First-principles data

crystal, space group, case, method, theoretical electronic band gap [eV], measured
MgV₂O₄, I4₁/amd, at 2.5 GPa, DFT-PBEsol, 0.0, -
BiZnPTe, R3̄m, lattice parameters set to YZnPTe values, rev-vdW-DF2, 0.2, -
Ta3TiW2C3, P3m1, -, DFT-HSE06, 0.0, -
Al₂Si₂S₅O, Cm, -, DFT-HSE06, 2.9, -
Mg₂SnGe₂O₈, C2/m, -, mBJ, 5.0, -
Nb₂Si₃C₅, I4̄m2, (001) in-plane biaxial strain of -3.6%, DFT-HSE06, 0.0, -
WCo4NiSi9, R3m, -, DFT-r2SCAN, 0.0, -
inverse perovskite Ba₃GeO, Pnma, [001]–[100] shear strain: +3.6%, GW (G₀W₀@r2SCAN), 0.6, "unstrained Ba3GeO (orthorhombic inverse perovskite, Pnma): band gap = 0.58 eV (ceramic, 300 K, diffuse reflectance)"
CsRbOsO₄, I4̄, -, DFT-r2SCAN, 1.7, -
MgBi₂O₆, P4̄2₁m, -, DFT-HSE06, 0.0, "MgBi2O6 (trirutile, P42/mnm): band gap = 1.66 eV (powder, UV-Vis diffuse reflectance)"
MnAu3Mg, P21/m, -, DFT-PBEsol, 0.0, -
C5As4, R3c, at 6 GPa, DFT-HSE06, 0.0, -
C7H5Br2NO2, P-1, -2% uniaxial strain along [001], r2SCAN+rVV10, 2.9, -
RbLiH₂Br₂Cl₂, C2, "C2 ordering, 44% unlike pairs", DFT-HSE06, 5.4, -
Sr₃Fe₃Si₂SbO₁₄, P321, 120° magnetic order, DFT-r2SCAN, 2.3, -
Sn₂Cu₅S₇, C2, (100) in-plane biaxial strain of -1.2%, v2-sregTM, 0.0, "Sn2Cu5S7 (C2): optical gap = 1.45 eV (film, 298 K, slight Cu2-xS impurity, Tauc plot)"
B₂AsBi, R3m, -, BLYP, 0.2, -
tetradymite-type Bi₂Te₂Se, -, +0.75% [11̄00] uniaxial strain, DD-r2SCANH, 0.6, Bi2Te2Se (R-3m): band gap = 0.3 eV (n-type)
Fe₂Co₅Ni₅, C2/m, (010) in-plane biaxial strain of +1%, DFT-HSE06, 0.0, -
Fe₃Al₅, P4/mmm, -, DFT-r2SCAN, 0.0, -
ZrPdCuIn, F4̄3m, lattice parameters set to TiPdCuIn values, DFT-r2SCAN, 0.0, -
Ag7Pd2, I4/mmm, on the lattice of Ag7Cu2, DFT-r2SCAN, 0.0, -
Sc₂RuNi, Fm3̄m, -, DFT-HSE06, 0.0, -
Ba₂Ca₂Sb₂Se, I4/mmm, -, GLLB-SC, 1.6, -
PbGe3SSe3, Cm, -, PBEsol+U, 0.2, -
C15H26O3S, P1, -, GW (G₀W₀@HSE06), 7.5, -
ZnNi5, R32, -, DFT-PBEsol, 0.0, -
Sb₂AsTe, C2/m, [010]–[100] shear strain: +1.5%, HISS, 0.0, -
L12 TaIr₃, -, -, DFT-HSE06, 0.0, -
In₃N₂Sb, P31m, +2% [0001] uniaxial strain, DFT-HSE06, 0.0, -
HfPdSi, Pnma, (001) in-plane biaxial strain of +3%, HSE03, 0.0, -
Nb₃Ag₂, P6₃/mmc, -, DFT (LDA), 0.0, -